Simulation summary

compound; symmetry; case; method; result; experimental value
MoFeLaSrO₆; P2₁/m, No. 11; element: Mo; PBEsol+U+V (U and V by linear response); PBEsol+U+V max. site moment 3.91 μB; -
WSnO₃; P4/nmm, No. 129; -; r2SCAN+rVV10; ΔE_f -1.7 eV atom⁻¹; -
Sn₉Ni₃Co₉Zr₈Sc; P31m, No. 157; -; DFT (PBEsol); ΔE_f -0.6 eV atom⁻¹; -
InSn; P6/mmm; -; r2SCAN+rVV10; "D_calc 7.32 g/cm³; cohesive energy per atom 3.01 eV atom⁻¹; electronic DOS g(E_F) 0.499 per eV per atom"; -
Mn₄YLu; I-4m2, No. 119; -; DFT (PBEsol); ΔE_f 0.1 eV atom⁻¹; -
SbF₃ (Swarts reagent); Cm, No. 8; spin polarisation off; r2SCAN+rVV10; V/N 15 Å^3/atom; SbF3 (Ama2): volume = 16.76 Å³/atom (diffraction)
BeB₂O₄; Pc, No. 7; (010) slab; r2SCAN meta-GGA; γ_surf 1.4 J/m²; -
Ga₂SbP; I-42d, No. 122; -; r2SCAN meta-GGA; net spin moment 0.0 μ_B/atom; -